tetragonal CuGa3P2Te2 (P-4m2) by DFT (r2SCAN) -> E_f -0.4 eV per atom
monoclinic Cu2HgIn2Se4S (Cm) by DFT (r2SCAN) -> E_f -0.5 eV per atom
tetragonal Sr3BN3 (P4/mmm) by DFT-PBEsol -> bulk modulus B 73 GPa
tetragonal SmSb2O4Br (P4/mmm) by DFT-PBEsol -> volume 16 Å³/atom
monoclinic ordered Mg0.5Zn0.5SiP2 (Cm) by DFT (r2SCAN) -> calculated energy band gap 0.7 eV
rhombohedral ordered Mg0.25Zn0.75Te (R3m) by hybrid DFT (HSE06) -> E_f -0.7 eV per atom
orthorhombic magnesium metavanadate (Amm2) by DFT-PBEsol -> calculated smallest valence-to-conduction band gap at the same k-point 1.954 eV
monoclinic zirconium dioxide (P21/c), [010] axis strained uniaxially by -3.6% by PBEsol0 -> calculated smallest valence-to-conduction band gap at the same k-point 6.292 eV [experiment: unstrained ZrO2 (monoclinic, P21/c): smallest direct gap 5.3 eV (electron energy loss spectroscopy)]
triclinic SrAs2Se4 (P1) by DFT (r2SCAN) -> mass density 4.411 g/cm3, mean distance to the closest neighbouring atom 2.471 Å, a 5.941 Å, b 6.151 Å, cell length c 6.221 Å, ⟨dNN⟩ for Se 2.389 Å
orthorhombic ordered In0.75Al0.25P0.25As0.75 (Pmm2), external pressure of 1 GPa by hybrid DFT (HSE06) -> maximum first-shell P–neighbour separation r_max 2.560 Å, relative volume change -1.473 %
trigonal ordered In0.5Ga0.5S0.5Te0.5 (P-3m1), (0001) biaxial strain, ε = -0.5% by PET-MAD-S 1.6+D3(BJ) (machine-learned potential) (remark: without LO-TO splitting) -> top zone-centre optical mode 294 1/cm
hexagonal MgNb2B6 (P6/mmm) by DFT-PBEsol -> ρ(300 K) 12 μΩ-cm
cubic CrCu3Te4 (P-43m) by optB88-vdW -> magnetic moment per atom 0.1 Bohr magnetons per atom
trigonal calcium nitride hydride (P-3m1) by DFT (r2SCAN) -> volume 16 Å³/atom [experiment: Ca2NH (Fd-3m): volume 16.28 Å³/atom (293 K, diffraction)]
tetragonal TiMoRu3Co3 (P-4m2) by r2SCAN-L -> electronic DOS in a window of about ±0.2 eV centered on the Fermi energy 1.076 states/eV per atom
In3P2As (Pmn21) by DFT-PBEsol -> volume 26 Å³/atom
TaRuNiCu (I-4m2) by hybrid DFT (HSE06) -> electronic DOS in a window of about ±0.2 eV centered on the Fermi energy 0.388 states/eV per atom, Fermi velocity averaged over the Fermi surface 5.871 10⁵ m/s
chalcostibite copper antimony disulfide, [001] axis strained uniaxially by +0.5% by DD-RSH-CAM -> calculated energy band gap 1.7 eV [experiment: unstrained CuSbS2 (Pnma): band gap 1.4 eV (powder, diffuse reflectance)]
monoclinic ordered TlI0.25Cl0.75 (Cm) by r2SCAN+rVV10 -> volume 32 Å³/atom
In2GaN3 (P-3m1), at 20 GPa by DFT (r2SCAN) -> relative volume change -7.927 %
tetragonal NbCoGa2 (P4/mmm) by OFR2 -> electronic DOS in a window of about ±0.2 eV centered on the Fermi energy 0.422 states/eV per atom, Fermi velocity averaged over the Fermi surface 4.985 10⁵ m/s, spin polarization near the Fermi level 8.14 %, maximum local spin moment 0.589 Bohr magnetons
orthorhombic Cd2Pb3S3Se2 (Imm2) by DFT-PBEsol (remark: without LO-TO splitting) -> top zone-centre optical mode 247 1/cm
rhombohedral ordered GaP0.4As0.2Sb0.4 (R3m), in the unit cell of In5P2AsSb2 by hybrid DFT (HSE06) -> calculated energy band gap 0.0 eV
tetragonal ScMnRh2 (P4/mmm) by hybrid DFT (HSE06) -> volume 15 Å³/atom